First-principles data

Q: What does r²SCAN give for monoclinic Ba2Cd4Si3GeO14 in Pm, No. 6?
A: The theoretical VBM–CBM gap is 2.96 eV.

Q: What does GGA-PBEsol give for BeCd5Te6 in P3m1 (on the lattice of BeZn5Te6)?
A: The theoretical VBM–CBM gap is 1.24 eV.

Task: estimate the GGA-PBEsol result for Sc5FePd4 in P4/mmm.
Answer: theoretical VBM–CBM gap 0.00 eV

Q: What does GGA-PBEsol give for orthorhombic Ta3W2Al6 in Cmmm, No. 65?
A: The theoretical VBM–CBM gap is 0.00 eV.

Task: estimate the HSEsol result for tetragonal Cs2N3I in P4/mbm, No. 127.
Answer: theoretical VBM–CBM gap 5.20 eV

Q: What does revTPSS give for monoclinic LaCN2Cl in P2_1/m, No. 11 (-3.6% isotropic strain within the (001) plane)?
A: The theoretical VBM–CBM gap is 3.34 eV.

Task: estimate the HSE result for Ba2MgN6Si6O6 in R-3.
Answer: theoretical VBM–CBM gap 5.73 eV

Task: estimate the HSE result for rhombohedral MnB2GeO6 in R-3, No. 148 (alternating spin-up and spin-down (0001) planes).
Answer: theoretical VBM–CBM gap 5.17 eV

Task: estimate the HSE result for TiTe3Se in Ama2 (on the lattice of HfTe3Se).
Answer: theoretical VBM–CBM gap 0.00 eV

Task: estimate the optB88-vdW result for orthorhombic VB4 in Immm, No. 71.
Answer: theoretical VBM–CBM gap 0.00 eV

Q: What does TPSS give for rhombohedral ordered AlAs0.25Sb0.75 in R3m, No. 160?
A: The theoretical VBM–CBM gap is 0.63 eV.

Q: What does HSE give for SrSbVO5 in P-1 (-3% biaxial strain in the (100) plane, other dimensions held)?
A: The theoretical VBM–CBM gap is 3.24 eV.

Task: estimate the LDA (VWN) result for tetragonal YHg2Ga2 in I4/mmm, No. 139.
Answer: theoretical VBM–CBM gap 0.00 eV

Task: estimate the PBEsol+DMFT result for tetragonal manganese(II) nitride (Mn3N2) in I4/mmm, No. 139 (+2% isotropic strain within the (001) plane) (remark: not the ground state).
Answer: theoretical VBM–CBM gap 0.00 eV

Task: estimate the HSE result for triclinic ZnInGaSe3Te in P1, No. 1 (-1.2% [100] uniaxial strain).
Answer: theoretical VBM–CBM gap 1.95 eV

Q: What does EV93 give for Ba2PbBi2 in Ibam (remark: doubtful: the gap is so narrow that the bands may be crossed or inverted)?
A: The theoretical VBM–CBM gap is 0.11 eV.

Task: estimate the rVV10 result for monoclinic TiZrVTe6 in Cm, No. 8 (+0.8% isotropic strain within the (001) plane).
Answer: theoretical VBM–CBM gap 0.00 eV

Q: What does HSE give for orthorhombic Na2SiS3 in Cmc2_1, No. 36?
A: The theoretical VBM–CBM gap is 4.24 eV.

Task: estimate the MS1 result for tetragonal Co2NiIn3 in P4/mmm, No. 123.
Answer: theoretical VBM–CBM gap 0.00 eV

Q: What does SOGGA give for rhombohedral Zr2FeAl3 in R-3m, No. 166 (up-up-down-down antiferromagnetic order)?
A: The theoretical VBM–CBM gap is 0.00 eV.

Q: What does GGA-PBEsol give for CsKAs3 in Fmmm (on the lattice of CsKSb3)?
A: The theoretical VBM–CBM gap is 0.37 eV.

Task: estimate the HSE12s result for tetragonal carbon ditelluride (CTe2) in P4_2/mnm, No. 136.
Answer: theoretical VBM–CBM gap 1.57 eV

Task: estimate the GLLB-SC result for tetragonal tungsten oxytetrabromide (WOBr4) in I4, No. 79 (-2.25% isotropic strain within the (001) plane).
Answer: theoretical VBM–CBM gap 1.77 eV

Task: estimate the HISS result for cubic barium zirconate in Pm-3m, No. 221.
Answer: theoretical VBM–CBM gap 5.50 eV
Experiment gives it a band gap of 5.0 eV (perovskite, powder, optical spectroscopy).